First-principles data

We ran r2SCAN+D3(BJ) on GaAlP2 (P-4m2) and found that its V/N is 20 Å3/atom.

We ran PET-OMAD-S (machine-learned potential) on ordered SnPtS₃.₅Se₀.₅ (Cm, #8) ([010] axis strained uniaxially by -3%) and found that its V/N is 22 Å3/atom.

When ordered Sc₀.₂Ga₀.₄Al₀.₄N (C2/m, #12) is calculated with PET-OMat-S (machine-learned potential), the V/N is 10 Å3/atom.

When antimony trisulfide (R3̄m, #166) is calculated with r2SCAN+D4, the V/N is 24 Å3/atom. In the lab, Sb2S3 (Pnma) shows a volume of 24.22 Å³/atom (128 K, diffraction).

We ran rev-vdW-DF2 on PbMgS₂ (P6̄m2, #187) and found that its V/N is 30 Å3/atom.

We ran SevenNet-l3i5 (machine-learned potential) on BiAg₂NaS₄ (I4̄2m, #121) and found that its V/N is 27 Å3/atom.

We ran PW91 on ZnTe (F-43m) and found that its V/N is 29 Å3/atom. Measurements on it find a volume of 28.22 Å³/atom (diffraction).

We ran GGA-PBEsol on Ru₃NdSi₂ (P6/mmm, #191) and found that its V/N is 16 Å3/atom.

We ran MEAM (force field) on hcp Ni (P63/mmc) (-0.8% uniaxial strain along [1-100]) and found that its V/N is 11 Å3/atom. Experiment gives unstrained Ni (Fm-3m) a volume of 10.94 Å³/atom (293 K, diffraction).

We ran GGA-PBEsol on WMoO6 (Fm-3m) (+1% biaxial strain in the (001) plane) and found that its V/N is 14 Å3/atom.

We ran rev-vdW-DF2 on CrPCl (P3m1, #156) and found that its V/N is 19 Å3/atom.

We ran MACE-MPA-0 (machine-learned potential) on cadmium tin phosphide (P4̄m2, #115) (P = 2 GPa) and found that its V/N is 26 Å3/atom.

We ran r²SCAN on Pd8Ge3Si (P-6m2) and found that its V/N is 15 Å3/atom.

When zinc-blende hafnium nitride ((001) biaxial strain, ε = -2.4%) is calculated with PET-MAD-S 1.6 (machine-learned potential), the V/N is 14 Å3/atom. As measured, unstrained HfN (Fm-3m) has a volume of 11.53 Å³/atom (diffraction).

We ran GGA-PBE on Bi₂GaTl (P4/mmm, #123) (P = 3 GPa) and found that its V/N is 28 Å3/atom.

When BiSbTe₃ (R3m, #160) ([11̄00] axis strained uniaxially by +0.75%) is calculated with PBE+D4, the V/N is 33 Å3/atom.

When ordered In₀.₅Sc₀.₅N (R3m, #160) is calculated with r²SCAN, the V/N is 15 Å3/atom.

We ran SevenNet-0 (machine-learned potential) on ordered Hf₀.₂₅Zr₀.₇₅O₂ (P4̄m2, #115) and found that its V/N is 12 Å3/atom.

We ran MACE-MPA-0 (machine-learned potential) on pyrochlore La2Ti2O7 (Fd-3m) (+2% biaxial strain in the (001) plane) and found that its V/N is 13 Å3/atom. As measured, unstrained La2Ti2O7 (P21) has a volume of 12.65 Å³/atom (diffraction).

When ordered Sn₀.₇₅Si₀.₂₅C (P4̄3m, #215) ((001) biaxial strain, ε = +1.5%) is calculated with PET-OMAD-S (machine-learned potential), the V/N is 15 Å3/atom.

We ran MACE-MPA-0+D3(BJ) (machine-learned potential) on ordered Mg₀.₅Zn₀.₅SnO₃ (R3, #146) and found that its V/N is 12 Å3/atom.

When AgNiAu₂ (F4̄3m, #216) is calculated with EAM (force field), the V/N is 16 Å3/atom.

When TaTiO₄ (Cmmm, #65) is calculated with DFT-LDA, the V/N is 11 Å3/atom.

When Sn₂AuPt (P3̄m1, #164) is calculated with GGA-PBE, the V/N is 22 Å3/atom.

When ZrHfN2 (P4/mmm) is calculated with MACE-MPA-0 (machine-learned potential), the V/N is 12 Å3/atom.

When Sn3Si5 (Cm) (-3.6% uniaxial strain along [100]) is calculated with DFT-LDA, the V/N is 24 Å3/atom.

When GeSiN2O (Cm) (-0.75% biaxial strain in the (001) plane) is calculated with GGA-PBE, the V/N is 13 Å3/atom.

We ran r²SCAN on AuLaCaSi₃ (Amm2, #38) ((001) biaxial strain, ε = -0.75%) and found that its V/N is 22 Å3/atom.

When silica (P6₂22, #180) ((101̄0) biaxial strain, ε = -1%) is calculated with GGA-PBEsol, the V/N is 14 Å3/atom. Experimentally, unstrained SiO2 (P6222) has a volume of 13.23 Å³/atom (diffraction).

We ran PET-OMat-S (machine-learned potential) on Al3AsSb2 (Imm2) and found that its V/N is 28 Å3/atom.

When GeSi₂ (P3m1, #156) is calculated with GFN1-xTB (tight binding), the V/N is 23 Å3/atom.

When lead fluoride (Fm3̄m, #225) ((111) biaxial strain, ε = +3%) is calculated with LAK, the V/N is 18 Å3/atom. Experiment gives unstrained PbF2 (Fm-3m) a volume of 17.46 Å³/atom (diffraction).